Calculated properties

tetragonal ordered CdSe$_{0.8}$S$_{0.2}$ (I$\bar{4}$) | r²SCAN | net moment: 0.0 μB per atom
Pb2Sb2Te4S (P-3m1) | HSE06+D3 | energy of formation: -0.3 eV per atom
monoclinic AgPd$_2$Se$_4$ (P2/m) | r2SCAN+rVV10 | density: 6.92 g/cm³ | energy above competing phases: 25 meV/atom | cohesive energy: 3.52 eV/atom | states at Fermi level: 0.09 per eV per atom
tetragonal Sr$_2$MnSbO$_6$ (I4/m) | r²SCAN | density: 5.97 g/cm³ | energy above competing phases: -7 meV/atom | cohesive energy: 5.13 eV/atom
orthorhombic Cu$_7$Ag (Pmmm), F$_{\mathrm{i}}$ | BEEF-vdW (remark: sensitive to the k-mesh) | binding energy of one added F atom: 1.06 eV
triclinic CsSbCl$_4$ (P$\bar{1}$) | vdW-DF3-opt2 | net moment: 0.0 μB per atom
wurtzite CdS (P63mc) | HSE | calculated least direct gap: 2.18 eV | calculated band gap with spin-orbit coupling: 2.16 eV | density: 4.70 g/cm³ | energy above competing phases: -432 meV/atom [expt.: band gap 2.4 eV (greenockite), band gap 2.4 eV (bulk), density 4.8261 g/cm³ (wurtzite, 298 K, X-ray density)]
alpha-ZrNI (Pmmn) | r2SCAN+rVV10 | net moment: 0.0 μB per atom
shortite Na$_2$Ca$_2$(CO$_3$)$_3$ | DD-r2SCANH | calculated band gap: 9.1 eV [expt.: optical gap 6.05 eV (powder, UV cutoff edge in diffuse reflectance)]
cubic AcPtAl (P2$_1$3) | r²SCAN | shear modulus: 26 GPa | Young's modulus: 70 GPa
hexagonal Hf$_5$Si$_3$(0001) slab (P6$_3$/mcm) | the study of adsorption in BEEF-vdW (on RPBE's structures) | spread of the adsorption energy of H over BEEF-vdW's ensemble: 0.09 eV
CuScS2 (P3m1) | r2SCAN+rVV10 | energy of formation: -1.5 eV per atom
InSb3Te6 (P21/m) | r2SCAN+rVV10 | net moment: 0.0 μB per atom
MgMoN2 (P63/mmc) | HSE | complexity factor of the holes in HSE06: 1.2 | hole mass in HSE06, in the lightest direction: 0.33 mₑ | hole mass in HSE06, in the heaviest direction: 1.01 mₑ | least vertical distance from the holes' band to the next, near its edge, in HSE06: 0.77 eV | assured complexity factor of the holes in HSE06: 1.2 | assured density-of-states mass of the holes in HSE06: 0.47 mₑ
Ta2Te (P4/nmm) | r²SCAN | elongation of the equilibrium shape: 1 | flatness of the equilibrium shape: 12.03 | share of the equilibrium shape on its main form of face: 85 % | sphericity of the equilibrium shape: 0.40
triclinic Li$_7$NbO$_6$ (P1) | HSE | net moment: 0.0 μB per atom
cubic BiPdS(100) slab (P2$_1$3) | r²SCAN | surface energy: 0.5 J/m²
tetragonal ScTi$_2$Co$_3$(213) slab (P4/mmm) | r²SCAN | work function: 3.5 eV
Li2Co3NbO8 (R-3m) | r2SCAN+rVV10 | bulk modulus: 155 GPa
B4 MgS | r2SCAN+rVV10 | electrons' least distance to the next band, among the states near their edge: 1.20 eV | electron mass in the lightest direction: 0.28 mₑ | electron mass in the heaviest direction: 0.29 mₑ | distance from the electrons' edge to the other spin's: 0.00 eV | electrons' distance to the next band at their edge: 1.28 eV | holes' least distance to the next band, among the states near their edge: 0.03 eV
Y6Mg5Sn (Cmmm) | r²SCAN | energy of the cheapest swap of two unlike atoms: -0.08 eV
tetragonal Hf$_2$Rh$_3$Cd(110) slab (P4/mmm), slab: large | r²SCAN | adsorption energy of H2O by r2SCAN: -1.01 eV | adsorption energy of NH3 by r2SCAN: -1.28 eV | adsorption energy of H2O less that of NH3 by r2SCAN: 0.27 eV
monoclinic Ba$_8$Co$_7$O$_{21}$ (Cc) | r2SCAN+U (remark: the magnetic order is undecided) | largest atomic moment: 2.80 μB | magnetisation: 0.00 T | lead of parallel spins over the best other order: -3 meV per magnetic atom
LaMnO(AsO4) (P-1) | r²SCAN | density: 4.81 g/cm³ | energy above competing phases: 142 meV/atom | cohesive energy: 5.35 eV/atom